lanthanum indium nitride LaIn₂N₃ (P3̄m1, no. 164)
functional: r²SCAN+rVV10+SOC
remark: doubtful
hole conductivity effective mass (directional harmonic mean): 0.546 m_e

ordered Cd₀.₅Zn₀.₅O (Pmn2₁, no. 31)
functional: PBE
mean atomic volume: 14.5 A^3/atom

ZnPbSSe (P3m1), at 1.5 GPa
functional: PET-OMAD-S (machine-learned potential)
mean atomic volume: 26.7 A^3/atom

ordered MoS₁.₅Se₀.₅ (P3m1, no. 156)
functional: LDA (VWN)
calculated electronic band gap: 0.66 eV
measured: MoS1.5Se0.5 (alloy, P63/mmc): optical gap 1.79 eV (1 layer, photoluminescence)

HfGe₄SiN₈ (C2/m, no. 12), -0.75% uniaxial strain along [001]
functional: HSE06@PBE
calculated electronic band gap: 2.26 eV

molybdenum sulfide MoS₂, free-standing 2D crystal, +2% biaxial strain in its plane
functional: PBE
calculated electronic band gap: 1.22 eV

MgZn3O4 (Amm2), -1.2% biaxial strain in the (010) plane
functional: SCAN
hole conductivity effective mass (directional harmonic mean): 0.711 m_e

scandium lutetium gallium oxide ScLuGa₂O₆ (P3̄m1, no. 164), on the lattice of ScLuAl2O6
functional: PBE
average nearest-neighbour interatomic distance: 1.961 Å
average distance from the Ga site to its 5 nearest neighbors: 1.914 Å

ScBi2FeO6 (R3), +2% biaxial strain in the (0001) plane
functional: LDA
remark: not the ground state; doubtful
effective mass of electrons: 3.34 m_e

FeCo2Si (Fm-3m), +1% biaxial strain in the (001) plane, other dimensions held
functional: MACE-MPA-0 (machine-learned potential)
E(ε) − E(0): 3.236 meV per atom
half-trace of the in-plane stress tensor (compression negative): 4.577 GPa

GeSi₂ (Cm, no. 8), +1.5% uniaxial strain along [001]
functional: PBE
longest Si–neighbour distance in the first coordination sphere: 2.455 Å
average transverse strain: -0.357 %

Li2GaAlO4 (C2/m), -1% biaxial strain in the (001) plane
functional: PBE
effective mass of electrons: 0.47 m_e

molybdenum zirconium nitride Mo₂ZrN₃ (P3̄m1, no. 164)
functional: MACE-MPA-0 (machine-learned potential)
lowest zone-center optical phonon frequency (negative if imaginary): -61.60 cm-1

cadmium nickel oxide CdNi₂O₄ (Fd3̄m, no. 227)
functional: LDA
DOS near EF (about ±0.4 eV): 0.596 states/eV per atom
degree of spin polarisation around EF: 56.11 %
largest local magnetic moment (spin contribution): 0.657 μB

yttrium scandium gallium nitride YSc₂GaN₄ (C2/m, no. 12), -1.2% uniaxial strain along [001]
functional: PBEsol
effective mass of electrons: 0.21 m_e

Mg2SnCdSe4 (P4/mmm)
functional: AM05
calculated electronic band gap: 0.00 eV

ordered GaP₀.₅Sb₀.₅ (P4̄m2, no. 115)
functional: PET-OMat-S (machine-learned potential)
Voigt–Reuss–Hill shear modulus: 36.05 GPa
VRH Young's modulus: 88.98 GPa
elastic stiffness c11: 114.3 GPa
elastic stiffness c12: 17.32 GPa
elastic stiffness c13: 37.06 GPa
elastic stiffness c33: 90.55 GPa

titanium molybdenum phosphide TiMoP (Pmn2₁, no. 31), +2.4% biaxial strain in the (001) plane, other dimensions held
functional: LDA
DOS near EF (about ±0.4 eV): 0.611 states/eV per atom

lanthanum manganese silicide LaMnSi₂ (Cmcm, no. 63), +1% biaxial strain in the (010) plane
functional: PBEsol
mean atomic volume: 18.2 A^3/atom
measured: unstrained LaMnSi2 (Cmcm): volume 18.86 Å³/atom (293 K, diffraction)

HgCd₃S₂Se₂ (Pm, no. 6)
functional: PET-OMat-S (machine-learned potential)
Voigt–Reuss–Hill shear modulus: 15.43 GPa
VRH Young's modulus: 41.78 GPa
polycrystalline Poisson's ratio ν (Hill average): 0.354
longitudinal wave velocity of the polycrystalline aggregate: 3.494 km s⁻¹
transverse sound velocity vt of the polycrystalline aggregate: 1.662 km s⁻¹
θD from elastic constants: 182.8 K

La2CH (R-3m)
functional: PBEsol
DOS near EF (about ±0.2 eV): 0.438 states/eV per atom
Fermi velocity averaged over the Fermi surface: 4.173 10⁵ m/s
ħω_p (directional average): 3.577 eV
Drude ħω_p (ab-plane component): 3.971 eV
bare c-axis plasma frequency ωp,c: 2.619 eV
mean ρ0 × λ over crystal directions: 17.84 10⁻¹⁶ Ω m²

ordered Sn₀.₂₅Si₀.₂₅Ge₀.₅ (R3m, no. 160), +3% biaxial strain in the (0001) plane
functional: SCAN
mean atomic volume: 26.1 A^3/atom

CuMg₂GeO₄ (Cm, no. 8)
functional: LDA
DOS near EF (about ±0.2 eV): 0.310 states/eV per atom

ordered Sn₀.₅Ge₀.₅S (R3̄m, no. 166), on the lattice of SnGeSe2
functional: PBE
remark: doubtful: the gap is so narrow that the bands may be crossed or inverted
calculated electronic band gap: 0.07 eV

AlB₇N₈ (Imm2, no. 44), at 6 GPa
functional: PBE+D3(BJ)
unit cell dimension a: 2.562 Å
b: 23.31 Å
cell parameter along the c axis: 4.509 Å
ρ: 2.647 g/cc
average nearest-neighbour interatomic distance: 1.469 Å
shortest B–neighbor distance in the first coordination shell: 1.325 Å

ordered Si₀.₅Ge₀.₅O₂ (Cmmm, no. 65), -1.5% uniaxial strain along [001]
functional: PBE
remark: without LO-TO splitting
highest optical phonon frequency at Γ: 850 cm-1

SnZrS₂Se₂, free-standing 2D crystal, +2% uniaxial strain along a shortest lattice vector
functional: optB88-vdW
remark: doubtful: this method may have relaxed the cell to another structure than the given one
E(ε) − E(0): 2.140 meV per atom

TiSn₂SiO₈ (Cmm2, no. 35)
functional: PBEsol
E_f: -2.31 eV/atom

B20 CoGe, at 6 GPa
functional: r²SCAN+rVV10
mean atomic volume: 11.6 A^3/atom

brookite (TiO₂)
functional: PBEsol
mean atomic volume: 10.7 A^3/atom
measured: volume 10.72 Å³/atom (diffraction)

WTi3Si2Ge2 (Pm)
functional: r²SCAN
E_f: -0.31 eV/atom

ordered Ga₁.₅Al₀.₅O₃ (R3, no. 146), +0.75% uniaxial strain along [0001]
functional: PBEsol
E(ε) − E(0): 0.456 meV per atom
σ_uniaxial (tensile > 0): 2.319 GPa